DFT-HSE06 run on Ca2Bi2TiTa2O12 (Pc, #7) finished: theoretical band gap = 3.8 eV
DFT-r2SCAN run on ScNb3O6 (P6322) finished: volume = 12 Å³ per atom
TASK run on Zr2OS3 (P21/m) finished: theoretical excess of the least direct gap over the band gap in TASK = 0.07 eV
Meep, on r²SCAN+rVV10 with the gap of HSE06 run on Na3Se4 (Pm, #6) finished: wire-grid extinction ratio at 193 nm = 41.6 dB, wire-grid transmittance at 193 nm = 28 %
DFT-r2SCAN run on calcium gallate (CaGa2O4) (P2_1/c, #14) finished: bulk modulus = 84 GPa
G0W0 from r²SCAN run on Zn3Sn (Fm-3m, #225) finished: lifetime of electrons at 2 eV by G0W0 = 13.2 fs, inelastic mean free path of electrons at 2 eV by G0W0 = 22.3 nm, inelastic mean free path of electrons at 5 eV by G0W0 = 4.5 nm, lifetime of holes at 2 eV by G0W0 = 9.8 fs, inelastic mean free path of holes at 2 eV by G0W0 = 12.5 nm
a photodiode's simulation (drift-diffusion, with HSE06's gap and carriers and r²SCAN+rVV10's spectrum) run on CuMg2AlTe4 (I-4, #82), wavelength: 355, thickness: 2000, diameter: 80, bias: 5, gap: HSE06, bands: hse06 finished: photodiode bandwidth = 12.92 GHz, quantum efficiency at 355 nm = 100 %, bandwidth-efficiency product = 12.92 GHz, saturation current density = 862.1 A/cm²
DFT-PBEsol run on Ti5PS4 (P-6m2, #187), (20-25) face finished: surface energy = 1.8 J/m²
DFT-r2SCAN run on Ta2Zn3Ga14Ge (R-3m, #166) finished: volume = 17 Å³ per atom
harmonic phonons in HSE06 (as a correction to r²SCAN's) run on MgPt3O6 (C2/m) finished: root-mean-square displacement of Mg along one axis at 298 K by HSE06 = 0.077 Å, mean frequency of Mg's vibrations by HSE06 = 341 cm⁻¹
Meep, on r²SCAN run on La2B5 (P2_1/c, #14) finished: contrast of the mask's dense lines = 95.9 %, mask's difference in best focus between two pitches = 6.4 nm
DFT-HSE06 run on Be2SnGeP4 (I-4, #82) finished: theoretical band gap = 1.6 eV
DFT-r2SCAN run on CaBi6S4 (R-3m, #166) finished: volume = 30 Å³ per atom
Boltzmann equation in r²SCAN run on ThFe4Sb12 (Im-3), temperature: 300 finished: mean width of the phonons, as a share of their frequency, at 300 K by the Boltzmann equation in r2SCAN = 1.10 %
r²SCAN+rVV10 run on Tl2Mg3Te4 (Ibam, #72) finished: theoretical band gap = 1.8 eV
r²SCAN+rVV10 run on BaCaCdSb2 (Cmc2_1, #36) finished: density = 5.23 g/cm³, cohesive energy = 3.25 eV/atom
r²SCAN+U run on ZnFeO2 (Fdd2, #43) finished: largest atomic moment = 3.29 μB, magnetisation = 0.00 T, lead of parallel spins over the best other order = -69 meV per magnetic atom
DFT-r2SCAN run on Nd4Cd15S21 (P31m, #157) finished: density = 4.61 g/cm³, energy above competing phases = 54 meV/atom
r²SCAN+U run on CrIr2V3O12 (Imm2, #44) finished: net magnetic moment = 0.0 μB per atom
derived from harmonic phonons (r²SCAN+U, with PBEsol+U's Born charges) run on lithium nickel phosphate (LiNiPO4) (Imma, #74) finished: harmonic heat capacity per volume at 298 K by r2SCAN+U = 3.10 MJ/(m³·K)
r²SCAN+rVV10 run on LiVS2 (P63/mmc) finished: shear modulus = 59 GPa, Young's modulus = 137 GPa
r²SCAN+D4 run on germanium triphosphide (GeP3) (R-3m, #166) finished: volume = 18 Å³ per atom [experiment: volume = 17.81 Å³/atom (diffraction)]
r²SCAN's bands fitted to HSE06's (with spin-orbit coupling) run on MgSb2 (I4_122, #98), temperature: 600, bands: hse06, carriers: electrons, doping: 19 finished: band gap of the bands used, in HSE06 with spin-orbit coupling = 1.27 eV
DFT-PBEsol run on Mo3O7F2 (Amm2, #38) finished: bulk modulus = 189 GPa
DFT-r2SCAN run on CsCo2P2 (I4/mmm, #139) finished: root-mean-square Fermi velocity = 4.47 10⁵ m/s, plasma frequency along a = 3.80 eV, plasma frequency along b = 3.80 eV, plasma frequency along c = 0.92 eV, ratio of the middle to the lowest plasma frequency = 4.1
r²SCAN+rVV10 run on Ge3Te2Se (P-3m1, #164) finished: shear modulus = 49 GPa, Young's modulus = 115 GPa
DFT-r2SCAN run on Be3WN4 (Pmn2_1, #31) finished: bulk modulus = 192 GPa
a learned potential, harmonic, on a structure that the potential relaxed and DFT didn't run on BaLa2N6 (I4/mmm, #139) finished: lowest optical phonon at Γ (negative if imaginary) by a learned potential = 65 cm⁻¹, highest phonon at Γ without the LO shift by a learned potential = 1390 cm⁻¹, lowest phonon among the waves that double the cell (negative if imaginary) by a learned potential = -21 cm⁻¹, most imaginary phonon (negative, or 0 if there is none) by a learned potential = -21 cm⁻¹, top of the phonon spectrum by a learned potential = 1390 cm⁻¹
the Wannier-Mott model (on r²SCAN's masses and permittivity) run on Ga2AlP3 (P63mc) (remark: by the Wannier-Mott model) finished: theoretical binding energy of the exciton that the optical gap counts = 0.02 eV
r²SCAN+U, with HSE06's ε∞ run on PbBiFeTiO6 (R3, #146) finished: largest longitudinal piezoelectric voltage coefficient = 114.7 mV m/N, largest coupling of a longitudinal thickness vibration = 41.9 %, largest coupling of a shear thickness vibration = 92.5 %
G0W0 from r²SCAN (with r²SCAN's spin-orbit coupling added) run on NaSrVSiO6 (F-43m, #216) finished: theoretical least direct gap by G0W0 with spin-orbit coupling = 2.13 eV, theoretical excess of the least direct gap over the band gap by G0W0 with spin-orbit coupling = 0.00 eV
DFT-r2SCAN run on YNi4Zn8 (I4/mmm, #139) finished: bulk modulus = 126 GPa